Calculated properties

IrRhNi2Al4 (space group No. 123) was studied in LDA (remark: doubtful: it includes the strain energy of another functional's geometry), where its formation enthalpy equals -0.84 eV atom⁻¹.
Within PET-OMat-S (machine-learned potential), Ta3Ti2C5 (space group No. 166) is found to have a formation enthalpy of -0.76 eV atom⁻¹.
Within r²SCAN, MnP-type PtSi is found to have a formation enthalpy of -0.69 eV atom⁻¹. In the lab, it shows a formation enthalpy of -120 kJ/mol (298.15 K).
Within HSE06, VMo4Ir5 (space group No. 123) (remark: doubtful: it includes the strain energy of another functional's geometry) is found to have a formation enthalpy of -0.39 eV atom⁻¹.
Within LDA, YLuSc2Ta4O16 (space group No. 5) (remark: doubtful: it includes the strain energy of another functional's geometry) is found to have a formation enthalpy of -3.56 eV atom⁻¹.
Within PBEsol, Y4TeSSe4 (space group Cm) is found to have a formation enthalpy of -1.87 eV atom⁻¹.
Within PBEsol, SrLa2ZrO6 (space group No. 146) is found to have a formation enthalpy of -3.36 eV atom⁻¹.
Within PET-MAD-S 1.6 (machine-learned potential), Hf2ZnC (space group No. 63) is found to have a formation enthalpy of -0.72 eV atom⁻¹.
Within r²SCAN, Ta3Co8Sn (space group No. 160) (remark: doubtful: it includes the strain energy of another functional's geometry) is found to have a formation enthalpy of -0.04 eV atom⁻¹.
Ni3Al (space group Pmmn) was studied in WC (remark: doubtful: it includes the strain energy of another functional's geometry), where its formation enthalpy equals -0.40 eV atom⁻¹. In the lab, Ni3Al (Pm-3m) shows a formation enthalpy of -0.3907 eV/atom (298 K).
Within PET-OMat-S (machine-learned potential), MnGa (space group No. 166) is found to have a formation enthalpy of -0.11 eV atom⁻¹.
MoRh8 (space group No. 139) was studied in r²SCAN-L (remark: doubtful: it includes the strain energy of another functional's geometry), where its formation enthalpy equals -0.12 eV atom⁻¹.
SrSn2Se3 (space group No. 164) was studied in PBEsol, where its formation enthalpy equals -0.94 eV atom⁻¹.
LaTlSeTe (space group No. 160) was studied in PBEsol, where its formation enthalpy equals -1.24 eV atom⁻¹.
BiNbO4 (space group No. 2) was studied in optB88-vdW (remark: doubtful: it includes the strain energy of another functional's geometry), where its formation enthalpy equals -2.41 eV atom⁻¹.
IrGaO4 (space group I41md) was studied in PBEsol, where its formation enthalpy equals -1.28 eV atom⁻¹.
La2Sc2Ge2N (space group I4/mmm) was studied in r²SCAN+SOC (remark: doubtful: it includes the strain energy of another functional's geometry), where its formation enthalpy equals -1.34 eV atom⁻¹.
Within PET-OMat-S+D3(BJ) (machine-learned potential), Cu2HfSe3 (space group P21/m) is found to have a formation enthalpy of -0.67 eV atom⁻¹.
Within HSE06, Ba4SrTa4O15 (space group No. 164) is found to have a formation enthalpy of -3.16 eV atom⁻¹.
Pt5B2 (space group C2/c) was studied in r²SCAN+SOC (remark: doubtful: it includes the strain energy of another functional's geometry), where its formation enthalpy equals -0.18 eV atom⁻¹.
Within RPA@r²SCAN, CaZnSi2N4 (space group No. 82) (remark: doubtful: it includes the strain energy of another functional's geometry) is found to have a formation enthalpy of -1.05 eV atom⁻¹.
Ru4PdSi5 (space group P4/mmm) was studied in TM (remark: doubtful: it includes the strain energy of another functional's geometry), where its formation enthalpy equals -0.69 eV atom⁻¹.
Within PET-MAD-S 1.6 (machine-learned potential), Nb3W2Mo4 (space group No. 164) is found to have a formation enthalpy of -0.07 eV atom⁻¹.
CdInAsS (space group No. 160) was studied in r²SCAN+SOC (remark: doubtful: it includes the strain energy of another functional's geometry), where its formation enthalpy equals -0.59 eV atom⁻¹.
Within r²SCAN, Ta5Ti3C8 (space group No. 160) is found to have a formation enthalpy of -0.88 eV atom⁻¹.
Within HSE06, Ba2Si3O8 (space group No. 14) is found to have a formation enthalpy of -3.08 eV atom⁻¹. Experiment gives it a formation enthalpy of -4194 kJ/mol, or -3.344 eV/atom (298 K, calorimetry).
Within PET-OMat-S (machine-learned potential), Zr5TaRu8Al2 (space group No. 10) is found to have a formation enthalpy of -0.67 eV atom⁻¹.
Within PBEsol, LiYbPb (space group No. 187) is found to have a formation enthalpy of -0.49 eV atom⁻¹.
Within PBEsol, CaPtGe (space group No. 198) is found to have a formation enthalpy of -0.85 eV atom⁻¹.
Within HSE06, Al2SnTe (space group No. 122) is found to have a formation enthalpy of -0.18 eV atom⁻¹.
NaLi7O8 (space group No. 44) was studied in MACE-MPA-0 (machine-learned potential), where its formation enthalpy equals -1.44 eV atom⁻¹.
La6Ga2BC (space group No. 8) was studied in PBEsol, where its formation enthalpy equals -0.21 eV atom⁻¹.